Crystal	Space group	System	Theory	Remark	Result	experimental value
ScPO4	P6_222	in the AlPO4 lattice	hybrid DFT (HSE06)	-	calculated band-gap energy 7.1 eV	unstrained ScPO4 (I41/amd): optical gap = 7.5 eV (powder, exciton peak in VUV luminescence excitation spectrum)
hexagonal La2O3	-	under biaxial strain of -2% in the (11-20) plane	DFT-PBEsol	-	atomic volume 16 Å³/atom	unstrained La2O3 (Ia-3): volume = 18.62 Å³/atom (diffraction)
Sc5PdGa4	P4/mmm	-	DFT-PBEsol	without LO-TO splitting	highest optical phonon frequency at Γ 261 1/cm	-
SrAu2Sn2	P4/nmm	on the lattice of SrAu2Zn2	DFT (r2SCAN)	doubtful	density of states N(E) averaged over approximately EF ± 0.2 eV 0.372 states/eV per atom	-
Ta2CrRu	Fm-3m	-	DFT (LDA)	-	ΔHf -0.2 eV atom⁻¹	-
ZrSnSe2S2	P-4	-	GLLB-SC	-	electron effective mass m* 0.64 m0	-
Cs2Ag2ZrSe4	C222	-	hybrid DFT (HSE06)	-	calculated band-gap energy 2.7 eV	-
tetragonal SrHfO3	I4/mcm	-	DFT-PBEsol	-	atomic volume 13 Å³/atom	-
AuAg2Sn2	Pmma	-	DFT (LDA)	-	atomic volume 20 Å³/atom	-
B5AlP5As	P3m1	uniaxial strain ∥ [11-20]: -1.5%	GFN1-xTB (tight binding)	-	calculated band-gap energy 0.5 eV	-
TiNi2In	P4/mmm	-	DFT (r2SCAN)	-	ΔHf -0.4 eV atom⁻¹	TiNi2In (Fm-3m): formation enthalpy = -114 kJ/mol (298 K, direct reaction calorimetry)
Li2PbF6	R3	-	DFT (LDA)	doubtful	directional harmonic mean hole mass ⟨1/mh*⟩⁻¹ 5.081 m0	-
YCrRh6	P4/mmm	-	PET-OMat-S (machine-learned potential)	-	bulk modulus B 178 GPa	-
NiCo6Ge	P-6m2	-	DFT-PBEsol	-	magnetic moment 1.1 μB per atom	-
HgZnSSe	R3m	-	DFT (LDA)	-	bulk modulus B 66 GPa	-
KCuH3	I4/mmm	in the KAuH3 lattice	PET-OMat-S (machine-learned potential)	-	elastic modulus C44 9.55 GPa; Poisson's ratio (Hill) -0.017; polycrystalline P-wave velocity 2.542 km/s; transverse elastic wave velocity in the polycrystal 1.812 km/s; θD from the mean sound velocity 235.8 K	-
LaYSbAs	R3m	-	HISS	-	atomic volume 30 Å³/atom	-
Be2CdTe3	I4/mmm	-	hybrid DFT (HSE06)	-	density of states N(E) averaged over approximately EF ± 0.2 eV 0.259 states/eV per atom	-
Ba4PtLi	C2/m	-	DFT-PBEsol	-	atomic volume 48 Å³/atom	-
Al3Se2	R-3m	-	SevenNet-0 (machine-learned potential)	doubtful: it relaxed to a cell whose proportions differ from the given one's by over 8%	atomic volume 19 Å³/atom	-
Hg4Sn2S3Te3	P3m1	-	PET-MAD-S 1.6 (machine-learned potential)	-	atomic volume 26 Å³/atom	-
TiNbW2Ru4Co8	I4mm	-	SevenNet-l3i5 (machine-learned potential)	-	bulk modulus B 231 GPa	-
Zr2V2C3	C2/m	-	DFT (r2SCAN)	-	ΔHf -0.9 eV atom⁻¹	-
V2RhPt	Cmmm	-	RPA@r2SCAN	-	ΔHf -0.5 eV atom⁻¹	-
Sc2YAlN4	Cmm2	-	HLE17	-	directional harmonic mean hole mass ⟨1/mh*⟩⁻¹ 0.614 m0	-
PtNiCu2Al6	P3m1	-	PET-OMat-S (machine-learned potential)	-	polycrystalline shear modulus in the Voigt-Reuss-Hill approximation 69.64 GPa; E_Hill 174.9 GPa; elastic modulus C11 206.1 GPa; elastic modulus C12 79.05 GPa; elastic modulus C13 60.00 GPa; elastic modulus C33 268.1 GPa	-
Lu4CS3	Cmmm	-	BLYP	-	calculated band-gap energy 0.0 eV	-
TiNb4	C2/m	-	PET-OMat-S (machine-learned potential)	-	wavenumber of the lowest-lying optical phonon at the Brillouin zone centre (negative if imaginary) 93.96 1/cm	-
NbW5Mo	Fmm2	+1.5% biaxial strain in the (001) plane	PET-MAD-S 1.6 (machine-learned potential)	-	atomic volume 16 Å³/atom	-
BaNiBi2	Cmcm	-	DFT-PBEsol	-	density of states N(E) averaged over approximately EF ± 0.2 eV 0.389 states/eV per atom	-
ordered InP0.25Sb0.75	R3m	uniaxial strain ∥ [0001]: -0.75%	hybrid DFT (HSE06)	-	calculated band-gap energy 0.0 eV	-
CuAl2O4	Fd-3m	uniaxial strain ∥ [111]: -1%	hybrid DFT (HSE06)	-	magnetic moment 0.1 μB per atom	-